- CdHgS2 (space group R3m): PET-OMAD-S (machine-learned potential) Voigt–Reuss–Hill shear modulus 15.72 GPa, Hill-averaged Young's modulus 43.34 GPa, elastic stiffness c11 86.43 GPa, elastic stiffness c12 48.91 GPa, elastic stiffness c13 43.12 GPa, elastic stiffness c33 90.98 GPa
- AlB2-type LuB2: PET-OMAD-S (machine-learned potential) Voigt–Reuss–Hill shear modulus 135.2 GPa, Hill-averaged Young's modulus 323.6 GPa, elastic stiffness c11 406.8 GPa, elastic stiffness c12 51.62 GPa, elastic stiffness c13 122.8 GPa, elastic stiffness c33 224.3 GPa
- thortveitite-type Sc2Si2O7: DFT-PBEsol Voigt–Reuss–Hill shear modulus 72.49 GPa, Hill-averaged Young's modulus 190.0 GPa, Poisson's ratio (Voigt–Reuss–Hill average) 0.311, longitudinal acoustic velocity (polycrystalline average) 8.829 km s⁻¹, polycrystalline transverse sound velocity 4.626 km s⁻¹ [measured: Young's modulus 229 GPa (beta (type C), ceramic, 300 K, nanoindentation)]
- PbSb2O6-type CaSb2O6 (space group P-31m): DFT-PBEsol Voigt–Reuss–Hill shear modulus 53.51 GPa, Hill-averaged Young's modulus 137.3 GPa, elastic stiffness c11 248.7 GPa, elastic stiffness c12 115.2 GPa, elastic stiffness c13 55.97 GPa
- TiTaIr2 (space group P4/mmm, #123): PET-OMat-S (machine-learned potential) Voigt–Reuss–Hill shear modulus 93.58 GPa, Hill-averaged Young's modulus 248.6 GPa, elastic stiffness c11 400.2 GPa, elastic stiffness c12 137.4 GPa, elastic stiffness c13 183.5 GPa, elastic stiffness c33 362.9 GPa
- NbZrTi2N4 (space group P4/mmm): PET-OMat-S (machine-learned potential) Voigt–Reuss–Hill shear modulus 140.2 GPa, Hill-averaged Young's modulus 357.0 GPa, elastic stiffness c11 445.4 GPa, elastic stiffness c12 222.1 GPa, elastic stiffness c13 123.8 GPa, elastic stiffness c33 530.9 GPa
- TaNbC (space group P3m1, #156): PET-OMat-S (machine-learned potential) Voigt–Reuss–Hill shear modulus 101.5 GPa, Hill-averaged Young's modulus 264.0 GPa, elastic stiffness c11 401.6 GPa, elastic stiffness c12 113.8 GPa, elastic stiffness c13 132.7 GPa, elastic stiffness c33 419.2 GPa
- TaNbSi2 (space group P-6m2): PET-MAD-S 1.6 (machine-learned potential) (remark: doubtful: the cell is unstable against strain in DFT) Voigt–Reuss–Hill shear modulus 41.53 GPa, Hill-averaged Young's modulus 111.2 GPa, elastic stiffness c11 200.2 GPa, elastic stiffness c12 108.3 GPa, elastic stiffness c13 7.63 GPa, elastic stiffness c33 398.9 GPa